At the r²SCAN+rVV10 level, tetragonal YAg2 (No. 139) shows an average volume per atom of 20.9 Å³ per atom.

Experimentally, Nd3Te4 (I-43d) has a volume of 29.95 Å³/atom (diffraction). At the rVV10 level, Th3P4-type Nd3Te4 shows an average volume per atom of 32.1 Å³ per atom.

Measurements on AlTi4N3 (P63/mmc) find a volume of 11.33 Å³/atom (diffraction). According to BEEF-vdW, 413 MAX phase AlTi4N3 has an average volume per atom of 11.4 Å³ per atom.

At the rVV10 level, perovskite MgNi3C shows an average volume per atom of 11.3 Å³ per atom.